Computed values

Q: What does hybrid DFT (HSE06) give for hexagonal sodium iodide NaI [P6_3/mmc]?
A: The computed band gap is 4.6 eV.
Experiment gives NaI (Fm-3m) a band gap of 5.96 eV (from Wannier series limit, n=1 and 2 lines, optical exciton series).

Task: estimate the r2SCAN+rVV10 result for a (0001)-oriented surface of trigonal PoTeSe [P3m1].
Answer: surface energy per unit area 0.2 J m⁻²

Q: What does DFT (r2SCAN) give for the (110) surface of Mn4Rh3Pt [P4/mmm]?
A: The surface energy per unit area is 2.1 J m⁻².

Task: estimate the DFT (r2SCAN) result for AgTiNbO5 [P-1].
Answer: V/N 13 Å³ per atom

Task: estimate the DFT (r2SCAN) result for orthorhombic barium zirconium tin oxide BaZrSnO5 [Imm2].
Answer: magnetic moment per atom 0.0 Bohr magnetons per atom

Task: estimate the r2SCAN+U result for monoclinic lanthanum cobalt oxide LaCoO3 [P2_1/m].
Answer: bulk modulus B 169 GPa
Measurements on LaCoO3 (R-3c) find a bulk modulus of 134 GPa (powder, 120 K, neutron diffraction to 6 GPa).

Task: estimate the PBEsol+DMFT at 600 K with a fixed double counting result for tetragonal tungsten manganese aluminum silicide WMn3Al4Si4 [P4/nmm] (double counting: fixed, bands: pbesol, kelvin: 600).
Answer: spectral weight on magnetic ions normalised to the total at the poorer edge of the DMFT energy gap, assigned 0 if there is no gap or a broad band sets it 0.00 %

Q: What does r2SCAN+rVV10 give for monoclinic bismuth tungsten oxide Bi2WO7 [C2]?
A: The magnetic moment per atom is 0.0 Bohr magnetons per atom.

Q: What does DFT (PBEsol) give for tetragonal calcium lanthanum nickel nitride CaLaNiN2 [I4mm]?
A: The bulk modulus B is 102 GPa.

Task: estimate the DFT (r2SCAN) result for orthorhombic lanthanum hafnium niobium oxide LaHfNbO5 [Pca2_1].
Answer: magnetic moment per atom 0.0 Bohr magnetons per atom

Q: What does r2SCAN+rVV10 give for tetragonal Cd4As2IF [I-42m]?
A: The V/N is 27 Å³ per atom.

Task: estimate the PBEsol+DMFT at 600 K result for trigonal YGeRuO6 [P312] (double counting: following, bands: pbesol, kelvin: 600).
Answer: spectral weight on magnetic ions normalised to the total at the poorer edge of the DMFT energy gap, assigned 0 if there is no gap or a broad band sets it 51 %

Task: estimate the DFT (r2SCAN) result for LaSc2Ge3 [C2/m].
Answer: V/N 22 Å³ per atom

Q: What does DFT (r2SCAN) give for monoclinic aluminum zirconium nitride AlZr3N5 [C2/m]?
A: The V/N is 13 Å³ per atom.

Task: estimate the hybrid DFT (HSE06) result for monoclinic In3Te4Br [C2].
Answer: computed minimum direct band gap 1.60 eV

Q: What does DFT (r2SCAN) give for α-Gd2Mo3O12?
A: The density ρ is 5.64 g/cm^3, the energy relative to competing phases is -20 meV/atom and the cohesive energy per atom is 6.17 eV atom⁻¹.
As measured, Gd2Mo3O12 (phase not stated) has a density of 4.58 g/cm³ (single crystal).